Computed values

Formula & Space group & Method & Remark & Total magnetic moment per atom [μB per atom] & lab value \\
\hline
GdMgTl2 & Fm-3m & LDA & - & 0.00 & - \\
ScFe2 & No. 139 & r²SCAN & - & 1.73 & ScFe2 (P63/mmc): net moment = 0.773 μB/atom (at 4 K, from magnetisation isotherms, on a powder) \\
KAgO & P42/mmc & r²SCAN & - & 0.00 & - \\
PbCdF6 & No. 148 & r²SCAN & - & 0.00 & - \\
KSrTiOsO6 & P4/nmm & r²SCAN+U & - & 0.00 & - \\
Al2SiO2N2 & No. 6 & r²SCAN & - & 0.00 & - \\
Th3UO8 & No. 166 & r²SCAN & - & 0.17 & - \\
K4W2OCl10 & No. 139 & r²SCAN+rVV10 & - & 0.00 & - \\
Sc2TeI2 & No. 166 & r²SCAN+rVV10 & - & 0.00 & - \\
O′3-Na3Ni2SbO6 & - & GGA-PBE & - & 0.00 & - \\
LaCuAsH & No. 156 & GGA-PBE & - & 0.00 & - \\
VFe2B2 & No. 38 & r²SCAN & the magnetic order is undecided & 0.00 & - \\
Cs2CdNiF6 & No. 225 & r²SCAN+U & - & 0.00 & - \\
BaNiRuSb2 & P4/nmm & r²SCAN & - & 0.00 & - \\
LiCo6Ge6 & No. 191 & GGA-PBE & - & 0.00 & - \\
ScSiSe3 & No. 162 & r²SCAN+rVV10 & - & 0.00 & - \\
CsNa2AuO2 & No. 58 & r²SCAN & - & 0.00 & - \\
Sc2HfTe3 & No. 148 & r²SCAN & - & 0.00 & - \\
NiMn2Cr2Se6 & No. 163 & r²SCAN & - & 1.27 & - \\
CaOs2Si2 & No. 139 & r²SCAN & - & 0.00 & - \\
Hf2ZrNi9 & No. 123 & r²SCAN & - & 0.00 & - \\
CuCoO3 & R-3 & r²SCAN+U & - & 0.00 & - \\
Ir6Ga2B & I4/m & GGA-PBE & - & 0.00 & - \\
Ca2CrOsO6 & R-3 & r²SCAN & - & 0.00 & - \\
Cs2TiSe3 & Cmcm & GGA-PBE & - & 0.00 & - \\
GeTe & No. 166 & r²SCAN+D4 & - & 0.00 & - \\
Tl3AsSe3 & No. 160 & HSEsol & - & 0.00 & - \\
Rb2Pd & No. 225 & GGA-PBE & - & 0.00 & - \\
K2PtAs2 & No. 63 & r²SCAN & - & 0.00 & - \\
RbHgSbSe3 & P21/c & r²SCAN+rVV10 & - & 0.00 & - \\
Li4Mn2AgAs3 & No. 25 & r²SCAN & - & 0.00 & - \\
CsAu3S2 & P-3m1 & HSEsol & - & 0.00 & - \\